1. TlKO (C2/m): r²SCAN electronic permittivity by r2SCAN 4.70
2. In26GaP27 (F-43m): r²SCAN electronic permittivity by r2SCAN 9.62
3. InSb₃Te₆ (P2₁/m): r²SCAN electronic permittivity by r2SCAN 23.49
4. α-GeS: r²SCAN electronic permittivity by r2SCAN 10.62 [lab value: electronic permittivity = 14.8 (along c)]